DFT results

[r²SCAN] V7NbB8 (C2, #5), under biaxial strain of +3% in the (001) plane, other dimensions fixed: average nearest-neighbor distance = 2.044 Å, minimum first-shell coordination distance d_min of Nb = 2.297 Å, distance from niobium to the furthest atom in its first coordination sphere = 2.465 Å
[PBEsol0] Al2In4P3Sb2As (R3, #146), under biaxial strain of -1.5% in the (10-10) plane: calculated band-gap energy = 1.08 eV
[PET-OMat-S (machine-learned potential)] GaAu2Mg2 (Immm, #71) (remark: without LO-TO splitting): highest phonon wavenumber at q = 0 (without LO–TO splitting) = 257 cm⁻¹
[r2SCAN+rVV10] ZnMg2Te3 (Immm, #71): DOS within ~0.2 eV of EF = 0.117 states/eV per atom
[PET-OMat-S (machine-learned potential)] BiPdGd (P4/nmm, #129): relative energy vs. F-43m ordering = 413.5 meV atom⁻¹
[HSE] PtSnTi2S8 (P3m1, #156) (remark: doubtful: it includes the strain energy of another functional's geometry): E_f = -0.91 eV atom⁻¹
[HISS] TaNaO3 (Pnma, #62), pressurized to 3 GPa: volume per atom = 12.3 Å³/atom [measured: TaNaO3 (Pnma) at ambient pressure: volume = 11.74 Å³/atom (diffraction)]
[r²SCAN] PdMn5 (Pmmm, #47): DOS within ~0.2 eV of EF = 0.948 states/eV per atom
[r2SCAN+D3(BJ)] Sn2TiTe6 (R-3, #148): E_f = -0.33 eV atom⁻¹
[HSE] MoW5Nb (Fmm2, #42), under biaxial strain of +2% in the (010) plane: DOS within ~0.2 eV of EF = 0.342 states/eV per atom
[rVV10] Ti2Br5I (Amm2): Voigt–Reuss–Hill shear modulus = 9.67 GPa, VRH-averaged elastic modulus E = 24.42 GPa, Poisson's ratio from the Hill-averaged bulk and shear moduli = 0.263
[r2SCAN+rVV10] Sn2H2Cl4 (P21/c, #14), under biaxial strain of -1% in the (001) plane: volume per atom = 24.5 Å³/atom